Calculated properties

We ran DSH on PbSe2Zn [Cm] and found that its calculated band gap is 1.87 eV.
When delafossite CoO2Pt (+1.5% shear strain between [0001] and [11-20]) is calculated with r2SCAN+SOC, the calculated band gap is 0.00 eV. In experiments on unstrained CoO2Pt (delafossite 3R, R-3m), the band gap is 0 eV (metallic, no gap).
When Ti3O [R-3c] (on the lattice of Zr3O) is calculated with LDA, the calculated band gap is 0.00 eV.
We ran HISS on Na2HgBi [Cmcm] and found that its calculated band gap is 0.00 eV.